DFT results

According to PBEsol, orthorhombic LaSn (Cmcm) (shear strain of +4.5% between the [100] and [010] directions) has a density of states N(E) averaged over approximately E_F ± 0.2 eV of 0.846 states/eV per atom, a mean magnitude of the group velocity on the Fermi surface of 3.198 10⁵ m/s, a strain energy of 5.103 meV atom⁻¹ and a shearing stress (τ) of 1.170 GPa.
At the r2SCAN level, monoclinic B6As5Sb (Cm) (remark: doubtful: it includes the strain energy of another functional's geometry) shows a ΔH_f of 0.0 eV/atom.
According to PBEsol, tetragonal Ta4VFe5 (P4/mmm) has a v_t (polycrystal) of 2.328 km/s and a Debye temperature from elastic constants of 328.6 K.
According to PBEsol, TiNb2NiSi4 (Pm) has a density of states N(E) averaged over approximately E_F ± 0.2 eV of 0.409 states/eV per atom.
According to HSE12s, Mo2CrMn3 (R-3m) has a calculated electronic band gap of 0.0 eV.
According to PBEsol, AgCuGa2Te3Se (Cm) has a relative energy taking the P1 atomic ordering with 67% unlike-species pairs as zero of 13.94 meV atom⁻¹.
At the HSE06 level, FeInF6 (R-3m) (remark: not the ground state; doubtful) shows a calculated electronic band gap of 2.5 eV.
According to HSE06, monoclinic FeMnPtPd2Ni3 (Pm) (under 1.5 GPa pressure) (remark: doubtful: the cell isn't fully relaxed) has a total magnetic moment per atom of 1.4 μB/atom.
At the PBEsol level, triclinic ScGaNb2O8 (P-1) (+4.5% biaxial (010) strain at constant perpendicular cell length) shows a hole conductivity effective mass (directional harmonic mean) of 2.045 m_0, a strain energy of 57.13 meV atom⁻¹ and an average in-plane stress (tensile positive) of 17.17 GPa.
At the PBEsol+D3(BJ) level, cubic tin disulfide (SnS2) (Fd-3m) (under 3 GPa pressure) shows a calculated minimum direct energy gap of 0.913 eV. Experiment gives SnS2 (CdI2 type (C6), P-3m1) at ambient pressure a smallest direct gap of 2.88 eV (direct transition, optical absorption).
According to PBEsol, rhombohedral ytterbium borate (YbBO3) (R-3c) has a m_e* of 0.47 m_0.
According to SevenNet-0 (machine-learned potential), Lu3O (P63/mcm) has a B_0 of 185 GPa.
At the HSE06 level, Bi2WO6 (Aea2) (-1.5% biaxial strain in the (001) plane) shows an a-axis length of 5.408 Å, a lattice constant b of 16.43 Å, a cell length c of 5.570 Å, a mass per unit volume of 9.362 g/cm3, a mean nearest-neighbour (NN) spacing of 1.963 Å and a min. O–1NN distance of 1.783 Å. In the lab, Bi2WO6 (Aea2) shows a = 5.461 Å (nanostructure, powder XRD, on the paper's own axes). In the lab, unstrained Bi2WO6 (Pca21) shows a density of 9.5 g/cm³.
At the r2SCAN level, trigonal La2Ga2ZnCd (P-3m1) shows a volume per atom of 25 Å³/atom.
According to PBEsol, GeSi5C2 (Pm) has a volume per atom of 15 Å³/atom.
According to mBJ, monoclinic Zn4PbGeO8 (C2/m) has a calculated minimum direct energy gap of 2.172 eV.
At the MACE-MPA-0 (machine-learned potential) level, rhombohedral Mg4PdAg2 (R-3m) shows a Voigt–Reuss–Hill shear modulus of 22.78 GPa, an E_VRH of 59.63 GPa, an elastic modulus C11 of 87.99 GPa, an elastic modulus C12 of 42.28 GPa, an elastic modulus C13 of 30.51 GPa and an elastic modulus C33 of 86.92 GPa.
According to PBEsol, trigonal AlBN2 (P3m1) (biaxially strained by +0.75% in the (0001) plane) has a strain energy of 1.478 meV atom⁻¹ and an average in-plane stress (tensile positive) of 4.035 GPa.
According to r2SCAN, orthorhombic ThTlAuSe3 (Cmcm) has a calculated minimum direct energy gap of 1.991 eV.
According to r2SCAN, trigonal ZrTaNb (P3m1) (biaxially strained by -1.2% in the (0001) plane) has an a-axis length of 4.698 Å, a cell length c of 3.024 Å, a mass per unit volume of 10.49 g/cm3, a mean nearest-neighbour (NN) spacing of 2.845 Å, a min. Nb–1NN distance of 2.820 Å and a longest center-to-vertex distance in the Nb coordination polyhedron of 3.024 Å.
According to LMBJ, orthorhombic InAlS2Se (Cmc21) (biaxially strained by -1.5% in the (010) plane) has a m_e* of 0.46 m_0.
According to HSE06, orthorhombic LuPdAl (Pnma) (uniaxial ε_[001] = +3%, ε_⊥ = 0) has a calculated electronic band gap of 0.0 eV.
According to PBEsol+DMFT, manganese aluminum boride MAB phase has a largest persistent d-electron local moment in the paramagnet of 0.450 μ_B, a highest instantaneous on-site magnetic moment of the d electrons of 1.859 μ_B and a QP mass enhancement of 1.615.
At the PET-OMAD-S (machine-learned potential) level, orthorhombic Ge3SiC (Ima2) shows a softest optical mode frequency at q = 0 (negative if unstable) of -567.9 cm-1.
According to evGW0@PBEsol, cubic Cs2KYBr6 (Fm-3m) (biaxially strained by +2.4% in the (001) plane) has a calculated minimum direct energy gap of 6.743 eV.
At the r2SCAN level, trigonal NaLiCuF6 (P-31m) (remark: doubtful: it includes the strain energy of another functional's geometry) shows a ΔH_f of -2.0 eV/atom.
According to HSE06, Mn2Fe3Pt2Pd (Pmm2) (remark: not the ground state) has a ΔH_f of -0.5 eV/atom.
According to HSE06+D3(BJ), rhombohedral lutetium(III) telluride (Lu2Te3) (R-3m) has a strong-absorption onset (α = 10 μm⁻¹) of 2.579 eV, a 589 nm reflectivity of 28.03 %, an index of refraction n for 589 nm light of 3.250, an extinction coefficient k at 589 nm of 0.004, an index of refraction n for 193 nm light of 1.766 and an extinction coefficient k at 193 nm of 1.642.
According to optB88-vdW, tetragonal InBAsSb (P4/mmm) (remark: without LO-TO splitting) has a highest optical phonon frequency at Γ of 205 cm-1.
At the r2SCAN level, tetragonal LuNb2Al4 (I4/mmm) (biaxially strained by +2% in the (001) plane) shows a perpendicular strain ε_⊥ along the (001) normal of -1.306 %.
According to HSE06, Pb7SSe5Te (R3m) (remark: doubtful: it includes the strain energy of another functional's geometry) has a ΔH_f of -0.6 eV/atom.
According to HSE06, orthorhombic Sr2BiPO6 (Cmc21) has a volume per atom of 16 Å³/atom.